DFT results

SnP2S6 [R3, #146], based on the r²SCAN-rVV10 crystal structure | QSGW with the vertex | calculated smallest direct gap 2.85 eV
CsErZnSe3 [Cmcm, #63], based on the r²SCAN-rVV10 crystal structure | HLE17 (remark: 4f levels left out) | calculated smallest direct gap 2.83 eV [experiment: optical gap 2.56 eV (for the face normal to the 10.9 Å axis, at an unstated temperature, by optical absorption, on a single crystal)]
NaCaB5O6(OH)6·5H2O [P-1] | HSEsol | calculated smallest direct gap 7.14 eV
hexagonal GaN, at the r2SCAN geometry | LC-ωPBE | calculated smallest direct gap 8.49 eV [experiment: band gap 3.3 eV (298 K)]